| compound | symmetry | case | expt. | theory | remark | result |
|---|---|---|---|---|---|---|
| trigonal ordered WReSe3.5Te0.5 | P3m1 | - | - | PBE+D3(BJ) | - | volume per atom 20.2 Å3/atom |
| Mg5STe4 | R3m | - | - | DFT-PBEsol | - | crystallographic density Dx 3.555 g/cm³; average nearest-neighbor distance 2.678 Å; cell parameter a 4.434 Å; c 54.65 Å; mean bond length between the Mg site and its 4 nearest neighbours 2.725 Å |
| tetragonal CoCrLi2P2 | P-4m2 | - | - | PET-OMat-S (machine-learned potential) | - | K0 61 GPa |
| rhombohedral HfSc2SrO6 | R32 | - | - | SevenNet-0 (machine-learned potential) | - | lowest optical phonon frequency at Γ (imaginary shown as negative) -216.4 1/cm |
| Co4Ge7Si | C2 | -1.5% uniaxial strain along [100] | - | DFT (LDA) | - | density of states within about 0.4 eV of the Fermi energy 0.432 states/eV per atom |
| rhombohedral AlNiIrRu | R3m | - | - | DFT-PBE | - | density of states within about 0.2 eV of the Fermi energy 1.179 states/eV per atom |
| tetragonal ruthenium dioxide | P42/mnm | - | - | DFT-PBE | - | density of states within about 0.2 eV of the Fermi energy 0.606 states/eV per atom |
| hexagonal ordered W0.5Mo0.5S2 | P-6m2 | at 0.5 GPa | - | PBE+D3(BJ) | - | cell parameter a 3.147 Å; c 12.03 Å; crystallographic density Dx 6.564 g/cm³; average nearest-neighbor distance 2.402 Å |
| tetragonal Ti8N5 | P-4m2 | -0.75% biaxial strain in the (100) plane | - | PET-MAD-S 1.6 (machine-learned potential) | - | total energy per atom referenced to zero strain 1.842 meV atom⁻¹; mean in-plane normal stress in the tension-positive convention -3.415 GPa |
| layered hexagonal scandium nitride | - | -3% uniaxial strain along [0001] | - | AM05 | doubtful: it includes the strain energy of another functional's geometry | total energy per atom referenced to zero strain 16.21 meV atom⁻¹ |
| ordered HfSe0.25S0.75Te | - | two-dimensional structure, +1% biaxial strain in its plane | - | DFT-PBEsol | - | average nearest-neighbor distance 2.652 Å; distance between the outermost atomic planes 3.365 Å; minimum first-shell distance around Hf 2.519 Å; maximum first-shell Hf–neighbour separation r_max 2.884 Å |
| rhombohedral ordered KTa0.5Nb0.5O3 | R3m | -2.25% biaxial strain in the (0001) plane | - | DFT-PBE | - | total energy per atom referenced to zero strain 13.12 meV atom⁻¹; mean in-plane normal stress in the tension-positive convention -7.364 GPa |
| BiSbTe3 | P21/m | - | - | PBE+D3(BJ) | - | calculated minimum direct energy gap 0.164 eV |
| trigonal Sn2Si6C7Ge | P3m1 | +2.4% biaxial strain in the (0001) plane, other dimensions held | - | DFT-PBE | doubtful | total energy per atom referenced to zero strain 15.54 meV atom⁻¹ |
| 3C-silver | - | at 6 GPa | Ag (Fm-3m) at ambient pressure: volume 17.05 Å³/atom (293 K, diffraction) | GFN1-xTB (tight binding) | - | volume per atom 18.1 Å3/atom |
| tetragonal GeZr4O10 | I4/mmm | - | - | MACE-MPA-0 (machine-learned potential) | - | volume per atom 11.1 Å3/atom |